Calculated properties

[hybrid DFT (HSE06)] magnesium telluride (MgTe) (#225): lattice constant a = 5.929 Å, density = 4.840 g/cm³, mean distance to the nearest neighbour = 2.965 Å, mean distance from Te to its 6 nearest neighbours = 2.965 Å; vs experimental value: MgTe (wurtzite, P63mc): density 3.85 g/cm³
[r²SCAN+D3(BJ)-ATM] HgGeF6 (#148), substitutional Zn on the Hg site, 1 in 4: calculated widest gap near the Fermi level = 3.607 eV, calculated gap between filled and empty levels = 3.607 eV
[hybrid DFT (HSE06)] Nb5Se4 (#87), (101) facet, 9.7 Å film: calculated band gap = 0.0 eV; vs experimental value: bulk Nb5Se4 (I4/m): band gap 0 eV (a metal, no gap)
[DFT (r2SCAN)] Zr3Ru4Ga (#123): lattice constant a = 3.229 Å, lattice constant c = 12.59 Å
[hybrid DFT (HSE06)] Mg4GaSn, thin film exposing the (101) face, about 11 Å thick ({111} on the underlying cubic axes), with Cd for the outermost Mg: work function = 4.3 eV
[DFT (r2SCAN)] SrMg2Rh2 (I4/mmm), neutral H interstitial, 25-atom cell: density of states within about 0.4 eV of the Fermi level = 0.375 states/eV per atom
[TM] Ba4N2HBr (#166), (11-20) facet, 4.0 Å film: calculated band gap = 0.9 eV
[MACE-MPA-0 (machine-learned potential)] gallium bismuthide (GaBi) (#10) (remark: doubtful): volume = 26 Å³/atom
[hybrid DFT (HSE06)] barium ruthenate (BaRuO3) (#74) (remark: doubtful): net magnetic moment = 0.4 μB/atom; vs experimental value: BaRuO3 (3C cubic perovskite, Pm-3m): saturation moment per atom 0.16 μB
[DFT-PBEsol] FeCo4Ni3 (R3m), (11-20) surface, 6.1 Å film: density of states within about 0.2 eV of the Fermi level = 1.233 states/eV per atom, spin polarisation near the Fermi level = -67.67 %, largest spin moment on one atom = 2.927 μB
[MACE-MPA-0 (machine-learned potential)] In2Ga2PSb3 (R-3m), neutral In vacancy, 32-atom cell, from the pure elements: formation energy = 1.0 eV
[DFT (r2SCAN)] Mo3B2 (P4/mbm), Sc substituting for Mo (6-fold site), 1 in 18: substitution energy = -0.7 eV
[DFT-PBEsol] CoPtSi2 (P21): volume = 12 Å³/atom
[DFT (LDA)] Ge2SeTe (#160), (11-20) facet, 4.1 Å film (remark: doubtful: it includes the strain energy of another functional's geometry): surface energy = 0.4 J/m2
[hybrid DFT (HSE06)] RuPd2NiGe2 (#137), (100) facet, 3.7 Å film: calculated band gap = 0.0 eV
[DFT (r2SCAN)] AgAl5 (#156), neutral Al vacancy (site 2 of 10), 48-atom cell, Al-rich: formation energy = 0.4 eV
[r²SCAN+SOC] SrMgRh2Ge2 (#99), substitutional Sn on the Ge site (site 1 of 2), 1 in 8: density of states within about 0.4 eV of the Fermi level = 0.383 states/eV per atom
[rMS-RPBEl] BaMg (#123), (101) facet, 12.1 Å film: surface energy = 0.4 J/m2
[DFT (r2SCAN)] Bi5S8 (#216), neutral Bi vacancy (6-fold site), 26-atom cell, Bi-rich: formation energy = 4.1 eV
[DFT (r2SCAN)] TaZn2Ga4 (#139): lattice constant a = 5.529 Å, lattice constant c = 7.652 Å
[hybrid DFT (HSE06)] Ta5Rh (#123), substitutional Nb on the Ta site (site 2 of 3), 1 in 20: density of states within about 0.4 eV of the Fermi level = 0.650 states/eV per atom
[SevenNet-l3i5 (machine-learned potential)] Co2HfSiGe (#63): transverse speed of sound in a polycrystal = 2.219 km/s, elastic Debye temperature = 309.9 K
[MACE-MPA-0 (machine-learned potential)] HgZn3Se2Te2 (#160), substitutional Fe on the Zn site (site 2 of 3), 1 in 12: substitution energy = 1.5 eV
[BEEF-vdW] MgLa2Cu4Si3 (#115), substitutional In on the Mg site, 1 in 4 (remark: doubtful: it includes the strain energy of another functional's geometry): substitution energy = 0.0 eV